Calculated properties

| formula | symmetry | theory | atomic volume [A^3/atom] | measured |
|---|---|---|---|---|
| A15 Ta3Sb | - | r2SCAN | 18.3 | volume 18.24 Å³/atom (diffraction) |
| RbZn4As3 | R-3m | r2SCAN+rVV10 | 22.1 | RbZn4As3 (P4/mmm): volume 22.52 Å³/atom (200 K, diffraction) |